DFT results

r2SCAN run on low cristobalite (SiO2), Ga at the Si position, 1 in 8 finished: M_tot per cell = 1 μB, largest atomic spin magnetic moment = 0.135 μB
optB86b-vdW run on WS2, sheet finished: electron affinity χ = 4.06 eV
r2SCAN run on S1 Se1 Sn1 [P3m1, no. 156] finished: calculated largest energy gap near the Fermi level = 0.616 eV, calculated energy gap between occupied and unoccupied states = 0.616 eV; vs expt.: S1 Se1 Sn1 (alloy, P-3m1): band gap = 1.59 eV (nanostructure, diffuse reflectance)
RPBE run on Ga2AlP2As [P3m1], (11-20) surface, 5.9 Å film finished: electron affinity χ = 4.82 eV
PBE+D3(BJ) run on La1 Te3 [Cmcm, no. 63] finished: DOS near EF (about ±0.2 eV) = 0.245 states/eV per atom
PBEsol run on Ge4 Mg4 N7 S1 [P1, no. 1], close pair (remark: doubtful) finished: E_int of the pair (< 0 for attraction) = -1.187 eV
PBEsol run on L21 MnNi2Sb finished: enthalpy of formation = -0.12 eV per atom
PBEsol run on La1 O3 Y1 [P3m1, no. 156], neutral La vacancy, 30-atom cell finished: mean outward relaxation of the nearest neighbours around the defect = 0.298 Å, maximum displacement of a host atom from its unrelaxed position = 0.638 Å